Benchmark for BaHgSe2 (Pmc21)

Volume
- calculated, HSE06: 31.79 Å³/atom
- calculated, BEEF-vdW: 33.29 Å³/atom
- calculated, rev-vdW-DF2: 31.17 Å³/atom
- calculated, PBEsol: 30.25 Å³/atom
- calculated, r2SCAN: 31.8 Å³/atom
- calculated, PBE0: 31.83 Å³/atom
- calculated, MS2: 31.24 Å³/atom
- calculated, BLYP: 34.93 Å³/atom
- calculated, r2SCAN+D3: 31.11 Å³/atom
- calculated, HSEsol: 30.46 Å³/atom
- calculated, LAK: 33.44 Å³/atom
- calculated, LDA: 29.11 Å³/atom
- calculated, rVV10: 32.23 Å³/atom
- calculated, PBE: 32.38 Å³/atom
- expt.: 30.76 Å³/atom (153 K, diffraction)

Band gap
- calculated, mTASK, on the r2SCAN+rVV10 structure: 1.58 eV
- calculated, r2SCAN+rVV10, corrected for spin-orbit coupling: 1.08 eV
- calculated, optB86b-vdW: 0.84 eV
- calculated, PBE0: 2.21 eV
- calculated, LDA: 0.81 eV
- calculated, HSEsol: 1.54 eV
- calculated, r2SCAN: 1.19 eV
- calculated, r2SCAN+D4: 1.19 eV
- calculated, PBEsol: 0.83 eV
- calculated, an optimally tuned hybrid with spin-orbit coupling, on the r2SCAN+rVV10 structure: 1.83 eV
- calculated, rev-vdW-DF2: 0.83 eV
- calculated, PBE: 0.92 eV
- calculated, vdW-DF3-opt2: 0.82 eV
- calculated, DD-r2SCANH with spin-orbit coupling: 1.73 eV
- expt.: 1.56 eV (optical diffuse reflectance spectroscopy)